TaNiSb (P6$_{3}$/mmc, hexagonal) was studied in PET-OMat-S (machine-learned potential), where its volume equals 16.5 A^3/atom. Cu2TeI6 (R-3) was studied in DD-RSH-CAM, where its calculated energy gap equals 2.21 eV. Within PBEsol, Hg$_{5}$S$_{2}$Se$_{2}$Te (R3m, rhombohedral) is found to have a min. optical phonon freq. at Γ (imag. as negative) of 14.85 cm^-1. Within vdW-DF3-opt1, La2YFe3Si6 (C2/m) is found to have a density of states N(E) averaged over approximately E$_{F}$ ± 0.4 eV of 0.745 states/eV per atom. InAl$_{2}$Sb$_{3}$ (I$\bar{4}$m2, tetragonal) was studied in LDA, where its calculated minimum direct band gap equals 0.830 eV. C54 TiGe$_{2}$ (Fddd, orthorhombic) was studied in LDA, where its min. optical phonon freq. at Γ (imag. as negative) equals 92.49 cm^-1. Within LDA, Fe6SnGe (P4/mmm) (on the lattice of Fe6AlGe) is found to have a density of states N(E) averaged over approximately E$_{F}$ ± 0.2 eV of 1.373 states/eV per atom, a degree of spin polarisation around E$_{F}$ of -39.81 % and a maximum local spin moment of 1.806 μ_B. Li2TlSbBr6 (R-3) was studied in PET-OMat-S (machine-learned potential), where its formation energy equals -1.19 eV per atom. Within PBEsol+D3(BJ), Na$_{2}$GaF$_{5}$ (P4/mmm, tetragonal) is found to have a formation energy of -2.62 eV per atom. Within TASK, InFeB2O6 (R-3) (remark: not the ground state) is found to have a maximum local spin moment of 4.319 μ_B. Within r²SCAN+D3(BJ)-ATM, Na2LiAg3C6 (R32) (+0.75% uniaxial strain along [11-20]) is found to have a calculated minimum direct band gap of 2.656 eV. SnPbSi2CGe3 (Cm) was studied in HSE06, where its formation energy equals 0.39 eV per atom. MgCdHgSeTe2 (P1) was studied in PBEsol (remark: doubtful: it relaxed to a cell whose proportions differ from the given one's by over 8%), where its volume equals 31.6 A^3/atom. Within PBEsol, Rb$_{2}$SCl$_{6}$ (Fm$\bar{3}$m, cubic) is found to have an elastic stiffness coefficient c$_{44}$ of 9.47 GPa, a Hill-averaged Poisson ratio of 0.258, a polycrystalline P-wave velocity of 2.901 km s⁻¹, a polycrystalline shear wave velocity of 1.656 km s⁻¹ and an elastic-constant Debye temperature T$_{D}$ of 183.7 K. FeAl (Imma, orthorhombic) was studied in r2SCAN, where its density of states N(E) averaged over approximately E$_{F}$ ± 0.2 eV equals 0.551 states/eV per atom, its average v$_{F}$ equals 3.979 10⁵ m/s, its degree of spin polarisation around E$_{F}$ equals -52.33 % and its maximum local spin moment equals 2.416 μ_B. As measured, FeAl (Pm-3m) has an ordered moment of 0 μB (for Fe). CsKCa$_{2}$P$_{2}$ (P4mm, tetragonal) was studied in PBEsol, where its calculated energy gap equals 1.45 eV. AgCuSn (Pmc2$_{1}$, orthorhombic) was studied in r²SCAN+D3(BJ) (remark: doubtful: it includes the strain energy of another functional's geometry), where its formation energy equals 0.20 eV per atom. TiPtCoAl (F$\bar{4}$3m, cubic) was studied in SCAN (remark: not the ground state), where its formation energy equals -1.11 eV per atom. Within Stillinger-Weber (force field), Zn3Se2Te (I-4m2) (remark: without LO-TO splitting) is found to have an ω$_{max}$(Γ) of 324 cm^-1. K$_{2}$CdGeS$_{4}$ (C2, monoclinic) was studied in DD-RSH-CAM, where its calculated energy gap equals 4.23 eV. In$_{2}$B$_{3}$N$_{5}$ (I$\bar{4}$m2, tetragonal) (under 2 GPa pressure) was studied in r2SCAN (remark: without LO-TO splitting), where its ω$_{max}$(Γ) equals 1050 cm^-1. Ta2PtPd (Amm2) was studied in PBEsol, where its min. optical phonon freq. at Γ (imag. as negative) equals 84.98 cm^-1. Within PBEsol, NaBiF4 (P4/mmm) (remark: doubtful; without LO-TO splitting) is found to have an ω$_{max}$(Γ) of 370 cm^-1. YAlSe$_{3}$ (R3m, rhombohedral) was studied in r²SCAN+rVV10, where its formation energy equals -1.44 eV per atom. Within r2SCAN, Lu$_{2}$ZrIn (P4/mmm, tetragonal) (in the unit cell of Sc$_{2}$ZrIn) is found to have an average nearest-neighbor distance ⟨d$_{NN}$⟩ of 3.126 Å and a mean bond length between the Lu site and its 12 nearest neighbours of 3.210 Å. Within GFN1-xTB (tight binding), In$_{2}$Al$_{5}$P$_{3}$As$_{4}$ (R3m, rhombohedral) is found to have a volume of 22.8 A^3/atom. Ti$_{3}$ReNi$_{2}$ (P4/mmm, tetragonal) (uniaxial strain ε = -1.5% along [100]) was studied in PBEsol, where its min. optical phonon freq. at Γ (imag. as negative) equals 100.7 cm^-1. V2C (R-3m) was studied in GAM, where its formation energy equals -0.07 eV per atom. As measured, V2C (β, hexagonal, P63/mmc) has a formation enthalpy of -147.4 kJ/mol (298 K). GaVO$_{4}$ (Cmcm, orthorhombic) was studied in r2SCAN (remark: doubtful), where its CBM effective mass equals 3.37 m_0. Within r2SCAN, MgScCu$_{2}$ (P6$_{3}$/mmc, hexagonal) is found to have a D$_{calc}$ of 4.929 g cm⁻³, an average nearest-neighbor distance ⟨d$_{NN}$⟩ of 2.584 Å, a unit-cell edge length a of 4.406 Å, a unit-cell edge length c of 7.870 Å and a mean bond length between the Sc site and its 14 nearest neighbours of 2.977 Å. Within HSE06, PtZnC4N4 (P42/mcm) is found to have a calculated energy gap of 5.52 eV. LaY$_{3}$C$_{8}$ (Immm, orthorhombic) was studied in r2SCAN, where its formation energy equals -0.41 eV per atom.